First-principles data

When Zr3Ga (space group P6_3/mmc) is calculated with LDA, the volume per atom is 19 Å3/atom.
When Ta2SiC (space group Immm) is calculated with OFR2, the volume per atom is 14 Å3/atom.
When Cu2PbO2 (space group C2/c) is calculated with PBEsol (remark: without LO-TO splitting), the highest optical phonon frequency at Γ is 608 cm-1.
We ran r²SCAN+D3(BJ) on TeSbI (space group P3m1) (remark: without LO-TO splitting) and found that its highest optical phonon frequency at Γ is 181 cm-1.
When CsNaGe2F6 (space group Pm) is calculated with PBEsol, the electron band mass is 1.03 mₑ.
We ran PBEsol on half-Heusler TiPdGe (remark: without LO-TO splitting) and found that its highest optical phonon frequency at Γ is 251 cm-1.
We ran PET-OMAD-S (machine-learned potential) on cadmium cyanamide (CdCN2) (space group R-3m) (sheared by +3.6% between the [11-20] and [1-100] axes) and found that its lowest ω_opt(Γ) (< 0 if imaginary) is 180.0 cm-1.
When chalcopyrite zinc germanium arsenide is calculated with HSE06, the theoretical direct band gap is 1.068 eV. As measured, it has a band gap of 1.16 eV (thermal gap, extrapolated to 0 K, conductivity).
When Co2FeSi (space group Fm-3m) (+0.75% biaxial strain in the (001) plane) is calculated with PBEsol, the density of states within about 0.2 eV of the Fermi energy is 1.169 states/eV per atom, the mean Fermi speed is 2.158 10⁵ m/s, the spin polarization ratio near the Fermi energy is -68.30 %, the largest local spin magnetic moment μ_spin is 2.727 Bohr magnetons, the energy difference ΔE with respect to the unstrained lattice is 1.012 meV atom⁻¹ and the average in-plane normal stress (+ tensile, − compressive) is 1.683 GPa. When unstrained Co2FeSi (L2_1 full Heusler, Fm-3m) is measured, the ordered moment is 2.6 μB (for Fe, 300 K, XMCD at L2).
We ran LDA on Al2NP (space group P3m1) and found that its formation energy per atom is -0.8 eV per atom.
When Cu3AsSe3S (space group R3m) (at 2 gigapascals) is calculated with HSE12s, the theoretical E_g is 0.0 eV.
When cesium hexafluoroosmate(V) (CsOsF6) (space group R-3m) (sheared by +2.4% between the [1-100] and [11-20] axes) is calculated with MACE-MPA-0 (machine-learned potential), the lowest ω_opt(Γ) (< 0 if imaginary) is 31.86 cm-1.
When CsBiS2 (space group R-3m) is calculated with r²SCAN, the volume per atom is 31 Å3/atom.
When gamma-TiCu is calculated with PBEsol, the density of states within about 0.2 eV of the Fermi energy is 0.603 states/eV per atom and the mean Fermi speed is 3.935 10⁵ m/s.
When GaAl3P2Sb2 (space group P-4m2) is calculated with r²SCAN (remark: without LO-TO splitting), the highest optical phonon frequency at Γ is 405 cm-1.
We ran PBEsol on HSE06 bands with spin–orbit coupling on Na3LiTe2 (space group P-4m2) and found that its isotropic average of the electron mobility at T = 300 K is 107.0 cm² V⁻¹ s⁻¹, its μ_e in the basal plane at 300 K is 104.6 cm² V⁻¹ s⁻¹ and its electron mobility parallel to c at 300 K is 111.6 cm² V⁻¹ s⁻¹.